r²SCAN run on ScCuAuSi2 (I-4m2), no spin finished: mean atomic volume = 16.0 Å^3/atom
PBE run on Tl3GaCl5 (P321) finished: volumetric mass density = 4.82 g cm⁻³, E_coh = 2.80 eV/atom
r²SCAN run on Sc3NiPt3 (R-3) finished: total magnetic moment per atom = 0.00 μ_B/atom
r²SCAN run on Cs3Pd3Tl4 (R-3m) finished: calculated E_gap = 0.00 eV
r²SCAN run on VWC2 (R3m) finished: volumetric mass density = 11.10 g cm⁻³, energy relative to competing phases = 51 meV/atom, E_coh = 7.31 eV/atom
PBE run on ErPt2Al (R-3m) finished: volumetric mass density = 13.53 g cm⁻³, N(E_F) = 0.31 per eV per atom
r²SCAN run on Li5CuN2 (Immm) finished: mean atomic volume = 10.7 Å^3/atom
HSE06 run on CsPaS3 (P63/mmc) finished: calculated direct band gap = 2.07 eV, calculated SOC-corrected band gap = 2.02 eV
r2SCAN+rVV10 run on TlCoMn3O8 (R-3m) finished: highest magnetic moment on any atom = 2.51 μ_B
PBE run on marcasite-type osmium diphosphide finished: total magnetic moment per atom = 0.00 μ_B/atom
r²SCAN run on RbNb3O4F2 (C2) finished: ΔE_f = -2.67 eV/atom
r2SCAN+rVV10 run on CsCa(OH)3 (R3) finished: ΔE_f = -1.82 eV/atom
HSE06 run on K2NiO2 (Immm) finished: calculated E_gap = 3.82 eV
HSE06 run on TlCuTe (P63/mmc) finished: calculated E_gap = 0.00 eV
a fit to the RPA's screening (on r2SCAN's bands) run on Al(N3)3 (aluminum azide) (R-3) finished: inverse screening length μ = 1.14 Å⁻¹
r2SCAN+rVV10 run on SrBi2O4Cl (P4/mmm) finished: calculated E_gap = 0.00 eV
PBE run on SrTc2O8 (P-3m1) finished: total magnetic moment per atom = 0.00 μ_B/atom
r²SCAN run on Cr2O3 (R-3c) finished: mean atomic volume = 9.6 Å^3/atom; vs expt.: volume 9.62 Å³/atom (diffraction)
r2SCAN+rVV10 run on AcMoBO6 (P21) finished: volumetric mass density = 5.91 g cm⁻³, energy relative to competing phases = -9 meV/atom, E_coh = 6.58 eV/atom
r²SCAN run on LuThRh (Pnma) finished: energy relative to competing phases = 40 meV/atom, N(E_F) = 0.53 per eV per atom
HSE06 run on LuMg2TaO6 (R3) finished: calculated direct band gap = 6.09 eV, energy relative to competing phases = 50 meV/atom
r²SCAN run on Cu3Au-type Pt3Pb, no spin finished: calculated E_gap = 0.00 eV
r²SCAN run on PaSi2 (P6/mmm) finished: mean atomic volume = 18.4 Å^3/atom
r²SCAN run on CuNi6O8 (Immm) finished: ΔE_f = -1.08 eV/atom